Simulation summary

Within MACE-MPA-0 (machine-learned potential), In2SrP2 (P63/mmc, no. 194) ([0001] axis strained uniaxially by +3%) is found to have a mean atomic volume of 27.3 A^3/atom. Experiment gives unstrained In2SrP2 (P63/mmc) a volume of 25.86 Å³/atom (90 K, diffraction).
Cd2ZnSeTe2 (P3m1) (-0.8% biaxial strain in the (10-10) plane) was studied in Stillinger-Weber (force field), where its mean atomic volume equals 29.5 A^3/atom.
ZnPdMgCa2 (Imm2, no. 44) was studied in PBEsol, where its mean atomic volume equals 23.3 A^3/atom.
Within r2SCAN, δ-MoC is found to have a mean atomic volume of 10.4 A^3/atom.
WTiO5 (Pmn21, no. 31) was studied in PBE, where its mean atomic volume equals 13.5 A^3/atom.
Within PBE+D3(BJ), MoSeS (P-3m1) is found to have a mean atomic volume of 18.5 A^3/atom.
Al2Ga3InN6 (Cm, no. 8) was studied in PBE, where its mean atomic volume equals 12.0 A^3/atom.
AlBi2ScO6 (R3, no. 146) was studied in PBEsol, where its mean atomic volume equals 12.2 A^3/atom.
quartz (SiO2) (P3221, no. 154) was studied in non-SCC DFTB (tight binding), where its mean atomic volume equals 12.3 A^3/atom. Experimentally, SiO2 (P3221) has a volume of 12.55 Å³/atom (diffraction).
ordered SrHf0.5Zr0.5O3 (P4/mmm, no. 123) (at a pressure of 10 GPa) was studied in SevenNet-l3i5 (machine-learned potential), where its mean atomic volume equals 13.7 A^3/atom.
LiCaPb2 (F-43m) was studied in PBE, where its mean atomic volume equals 29.4 A^3/atom.
BiCuSeCl2 (Cmcm, no. 63) (+2.4% (001) biaxial strain) was studied in rev-vdW-DF2, where its mean atomic volume equals 23.8 A^3/atom.
Within PBE, CoFe3B4 (Pm, no. 6) (-1.5% (001) biaxial strain) is found to have a mean atomic volume of 7.8 A^3/atom.
AgVLu (Fmm2, no. 42) was studied in PBEsol, where its mean atomic volume equals 19.0 A^3/atom.
Within rev-vdW-DF2, alpha-SnO is found to have a mean atomic volume of 17.9 A^3/atom. Experiment gives it a volume of 18.13 Å³/atom (296 K, diffraction).
Pd2BC2 (I4/mmm) was studied in PBEsol, where its mean atomic volume equals 10.9 A^3/atom.